r2SCAN, from the optical spectrum predicts that In$_{3}$Pd$_{2}$ (space group P$\bar{3}$m1) has a free-carrier plasma frequency ω$_{p}$ of 5.81 eV.
r2SCAN+rVV10, from the optical spectrum predicts that LiSb$_{2}$Tl (space group P4/mmm) has a free-carrier plasma frequency ω$_{p}$ of 7.15 eV.
r2SCAN, from the optical spectrum gives MoS$_{6}$Ta$_{2}$ (space group P3m1) a free-carrier plasma frequency ω$_{p}$ of 2.87 eV.
PBEsol, from the optical spectrum predicts that S$_{2}$ThY (space group R$\bar{3}$m) (wavelength: 633, thickness: 10) has a free-carrier plasma frequency ω$_{p}$ of 5.96 eV.
r2SCAN+rVV10, from the optical spectrum predicts that IInLi (space group P$\bar{1}$) (wavelength: 570, thickness: 10) has a free-carrier plasma frequency ω$_{p}$ of 4.80 eV.
PBEsol, from the optical spectrum predicts that Ag$_{3}$Ca$_{2}$Mg$_{14}$ (space group R$\bar{3}$m) (wavelength: 350, thickness: 10) has a free-carrier plasma frequency ω$_{p}$ of 4.39 eV.
r2SCAN, from the optical spectrum predicts that BaSi$_{2}$ (space group P6/mmm) has a free-carrier plasma frequency ω$_{p}$ of 5.27 eV.
PBE, from the optical spectrum gives low-temperature covellite (CuS) (wavelength: 633, thickness: 10) a free-carrier plasma frequency ω$_{p}$ of 3.28 eV. In the lab, CuS (P63/mmc) shows a plasma energy of 4.5 eV (nanostructure, Drude fit).
PBEsol, from the optical spectrum predicts that Na9Ga25N25 (space group P3m1) (wavelength: 1064, thickness: 10) has a free-carrier plasma frequency ω$_{p}$ of 2.48 eV.
r2SCAN, from the optical spectrum predicts that CdHg$_{2}$ (space group I4/mmm) has a free-carrier plasma frequency ω$_{p}$ of 7.80 eV.
PBEsol, from the optical spectrum gives LiCuGa (space group P63/mmc) (wavelength: 250, thickness: 10) a free-carrier plasma frequency ω$_{p}$ of 7.42 eV.
r2SCAN, from the optical spectrum predicts that NbTa$_{8}$ (space group I4/mmm) has a free-carrier plasma frequency ω$_{p}$ of 8.09 eV.
r2SCAN, from the optical spectrum predicts that Cd$_{4}$Sr (space group I4/mmm) has a free-carrier plasma frequency ω$_{p}$ of 6.32 eV.
r2SCAN+rVV10, from the optical spectrum gives Na$_{3}$Sb$_{2}$Sn (space group Cmmm) a free-carrier plasma frequency ω$_{p}$ of 7.01 eV.
r2SCAN, from the optical spectrum gives Au$_{2}$Hf (space group I4/mmm) a free-carrier plasma frequency ω$_{p}$ of 3.33 eV.
r2SCAN, from the optical spectrum predicts that Hf2HgB2Te (space group P3m1) (wavelength: 1064, thickness: 10) has a free-carrier plasma frequency ω$_{p}$ of 4.73 eV.
r2SCAN+rVV10, from the optical spectrum predicts that BaBi2Sb (space group P4/mmm) has a free-carrier plasma frequency ω$_{p}$ of 6.38 eV.
r2SCAN, from the optical spectrum gives In$_{3}$LiPd$_{4}$ (space group Im$\bar{3}$m) a free-carrier plasma frequency ω$_{p}$ of 6.91 eV.
r2SCAN, from the optical spectrum gives Pb$_{5}$S$_{8}$Zn$_{8}$ (space group P3m1) a free-carrier plasma frequency ω$_{p}$ of 3.15 eV.
r2SCAN, from the optical spectrum predicts that BaGa$_{2}$Pt$_{2}$ (space group I4/mmm) has a free-carrier plasma frequency ω$_{p}$ of 5.43 eV.
r2SCAN, from the optical spectrum gives SbSc$_{2}$Te$_{2}$Y (space group P6$_{3}$/mmc) a free-carrier plasma frequency ω$_{p}$ of 3.15 eV.
r2SCAN, from the optical spectrum predicts that BHf$_{2}$Se (space group P6$_{3}$/mmc) (wavelength: 633, thickness: 10) has a free-carrier plasma frequency ω$_{p}$ of 4.29 eV.
r2SCAN, from the optical spectrum gives tetragonal Mo$_{5}$Si$_{3}$ a free-carrier plasma frequency ω$_{p}$ of 3.43 eV.
PBEsol, from the optical spectrum predicts that NaPtSb (space group F$\bar{4}$3m) (wavelength: 633, thickness: 10) has a free-carrier plasma frequency ω$_{p}$ of 6.16 eV.
r2SCAN, from the optical spectrum predicts that B$_{7}$W$_{2}$ (space group P$\bar{3}$m1) (wavelength: 633, thickness: 10) has a free-carrier plasma frequency ω$_{p}$ of 2.82 eV.
r2SCAN, from the optical spectrum gives FeB-type BHf a free-carrier plasma frequency ω$_{p}$ of 4.85 eV.
r2SCAN+rVV10, from the optical spectrum predicts that B1 SbSc (wavelength: 633, thickness: 10) has a free-carrier plasma frequency ω$_{p}$ of 2.72 eV.
r2SCAN, from the optical spectrum gives 3C-BaO$_{3}$Os a free-carrier plasma frequency ω$_{p}$ of 4.08 eV.
r2SCAN+rVV10, from the optical spectrum gives SZr$_{2}$ (space group Pnnm) a free-carrier plasma frequency ω$_{p}$ of 2.00 eV.
r2SCAN, from the optical spectrum gives half-Heusler NiSbTi a free-carrier plasma frequency ω$_{p}$ of 3.56 eV.
PBEsol, from the optical spectrum gives Ni$_{4}$P$_{2}$Sc (space group P4$_{2}$/mnm) (wavelength: 633, thickness: 10) a free-carrier plasma frequency ω$_{p}$ of 2.94 eV.
r2SCAN, from the optical spectrum predicts that HgMg$_{3}$Sr (space group P4/nmm) has a free-carrier plasma frequency ω$_{p}$ of 4.76 eV.